DFT results

crystal & symmetry & system & experimental value & functional & remark & result \\
\hline
trigonal TiMo$_3$Al$_2$C$_2$ & P3m1 & P substituting for C (next to 3 Mo and 3 Ti), substituted fraction x = 1/8 & - & DFT-PBE & doubtful: it includes the strain energy of another functional's geometry & ΔE$_{sub}$ 1.5 eV \\
rock-salt sodium chloride & Fm$\bar{3}$m & (110) facet, thickness t = 4.0 Å & NaCl (Fm-3m): ionisation energy 9 eV & PBE+D3 & - & IP 6.6 eV \\
rhombohedral Ni$_3$Si (trinickel silicide) & R$\bar{3}$m & Au substituting for Ni, 8.33% Au doping, +1.2% biaxial strain in the (111) plane & - & DFT-PBEsol & - & cell parameter a 4.953 Å; c-axis lattice parameter 6.107 Å; average of the 12 shortest interatomic distances from the doping site 2.553 Å; lattice volume change on a per-atom basis 2.654 % \\
NiAs2O6 & P-31m & (11-20) surface, 4.9 Å film & - & DFT-PBE & - & IP 7.1 eV \\
cubic Mg (magnesium) & Im$\bar{3}$m & - & Mg (P63/mmc): Poisson's ratio 0.29 (polycrystal, 295 K) & r2SCAN+D3(BJ) & - & Hill-averaged Poisson ratio 0.354 \\
rhombohedral YAlN$_2$ & R$\bar{3}$m & (11$\bar{2}$0) facet, thickness t = 8.0 Å & - & DFT-PBEsol & - & IP 3.2 eV \\
trigonal NaTiWO$_4$ & P3m1 & 2D sheet, 1L & - & optB86b-vdW & - & density of electronic states g(E) within roughly 0.2 eV on either side of the Fermi level 0.464 states/eV per atom; spin polarization near E$_F$ 40.26 %; maximum site-projected spin moment 0.522 μ_B \\
In4TeSe2S & Pm & - & - & PBE+D3(BJ) & - & directionally averaged hole effective mass (harmonic mean) 0.138 m₀ \\
α-lead fluoride & - & (010) facet, thickness t = 7.7 Å & - & HSE06@PBE & - & conduction band minimum below the vacuum level 1.9 eV \\
monoclinic GeSiO$_4$ & P2$_1$/c & neutral Ge-on-Si antisite, 36-atom supercell, elemental reference states & - & DFT-PBE & - & formation energy 3.1 eV \\
cadmium chromium sulfide thiospinel & - & Co substituting for Cr, dopant: Co, 12.5% & - & PBE+U & - & total spin moment m$_s$ of the cell 23 μ_B; maximum site-projected spin moment 3.165 μ_B \\
monoclinic HfZrSe$_2$Te$_2$ & Pm & - & - & PBE+D3(BJ) & - & cell parameter a 6.362 Å; lattice parameter b 3.799 Å; c-axis lattice parameter 6.578 Å; ρ$_{calc}$ 7.133 g/cc; mean NN distance 2.734 Å; angle β between the conventional lattice vectors a and c 90.02 degrees \\
rhombohedral KLiBi$_2$O$_6$ & R32 & - & - & DFT-r2SCAN & - & directionally averaged hole effective mass (harmonic mean) 2.802 m₀ \\
monoclinic HfTiS$_2$Se$_2$ & Pm & - & - & DFT-PBE & doubtful & density of electronic states g(E) within roughly 0.2 eV on either side of the Fermi level 0.126 states/eV per atom \\
wurtzite CdTe & P63mc & - & CdTe (F-43m): volume 34.01 Å³/atom (diffraction) & MACE-MPA-0 (machine-learned potential) & - & volume 37 A^3/atom \\
BiAuO3 & Ama2 & (010) surface, 6.6 Å film & - & DFT (LDA) & - & IP 5.8 eV \\